Calculated properties

formula	symmetry	system	functional	result	lab value
AlSi2P	R3m	-	HSE06 hybrid DFT	heat of formation -0.29 eV atom⁻¹	-
Hg1 In2 P4 Sn1	I$\bar{4}$, No. 82	-	HSE06 hybrid DFT	theoretical minimum vertical gap between the valence and conduction bands 0.80 eV; mass per unit volume 5.48 g/cm^3	-
hafnon (hafnium silicate)	-	temperature: 300	Boltzmann equation in the hybrid HSE06	average κ$_{L}$ at 300 K (HSE06, BTE) 19.92 W/(m K); HSE06 Boltzmann-transport lattice thermal conductivity κ$_{l}$ along the poorest-conducting direction at 300 K 18.83 W/(m K); ratio of maximum to minimum directional lattice thermal conductivity at 300 K from the Boltzmann transport equation with HSE06 1.17; phonon ⟨Γ/ω⟩ at 300 K (HSE06, BTE) 1.00 %	thermal conductivity = 11 W/(m K) (polycrystal, 295 K)
Pd1 Rb2 Sn1 Te4	I4/mcm, No. 140	-	r2SCAN+rVV10	heat of formation -0.71 eV atom⁻¹	-
Co1 Cr1 Ga2	P2$_{1}$/c, No. 14	-	r2SCAN meta-GGA	mean atomic volume 13.9 Å3/atom	-
Ag2 Na4 O1	I4/mmm, No. 139	-	r2SCAN meta-GGA	mean atomic volume 17.9 Å3/atom	-
Bi1 O2 Sc2	I4/mmm, No. 139	-	r2SCAN, with independent particles	extinction coefficient k of the film at 365 nm 1.64; film n at 365 nm 2.91	-
Cu4 Mg1 Sn1	F$\bar{4}$3m, No. 216	-	r2SCAN meta-GGA	principal plasma energy ratio ħω_p,mid/ħω_p,max 1; total solar absorptance of a smooth, flat surface 33 %; daylight transmittance at a film thickness of 10 nm 14 %; plasmonic figure of merit −ε′/ε″ at 800 nm 0.00; reflectivity at 800 nm 71 %; difference in reflectivity between polarization directions at a wavelength of 800 nm 0 points	-
spinel Sn$_{2}$GeN$_{4}$	-	-	r2SCAN meta-GGA	blueshift of the highest-frequency Raman-active mode under 1% linear compression 40.3 cm⁻¹	-
S1 Si2 Zn1	R3m, No. 160	temperature: 300, mass of: Zn, mass: 28.1	Boltzmann equation in r2SCAN+rVV10, with Zn's mass set to 28.1	relative coherence contribution to the lattice thermal conductivity at 300 K (BTE, r2SCAN, one element's mass changed) 0.47 %; r2SCAN BTE 4ph share of heat-carrying phonon scattering at T = 300 K with mass substitution on one element 7.8 %; mean free path above which phonons carry half of the heat at 300 K (Boltzmann transport equation, r²SCAN, altered mass for one element) 132.7 nm; κ$_{L}$ along a at 300 K (BTE, r2SCAN, one element's mass modified) 32.34 W/(m K); phonon thermal conductivity along the b axis at T = 300 K from r²SCAN Boltzmann transport calculations with the mass of one atomic species modified 32.34 W/(m K); c-axis lattice thermal conductivity at 300 K from the Boltzmann transport equation in r2SCAN with the atomic mass of one element altered 28.64 W/(m K)	-
Al1 Ga3 O6	Cm, No. 8	temperature: 300, carriers: electrons, doping: 19	AMSET in r2SCAN with spin-orbit coupling	μ$_{e}$ (AMSET, 300 K) 202 cm²/(V s); n-type Seebeck coefficient S (10¹⁹ cm⁻³, 300 K, AMSET) -128 μV/K; (S²σ)_max (n-type, T = 300 K, AMSET) 3.5 μW/(cm K²)	-
C$_{19}$H$_{52}$Br	Pmm2, No. 25	-	r2SCAN meta-GGA	lowest principal plasma energy 0.00 eV; principal plasma energy ratio ħω_p,mid/ħω_p,max 0.39; total solar absorptance of a smooth, flat surface 74 %; daylight transmittance at a film thickness of 10 nm 99 %; plasmonic figure of merit −ε′/ε″ at 633 nm 0.00; reflectivity at 633 nm 28 %	-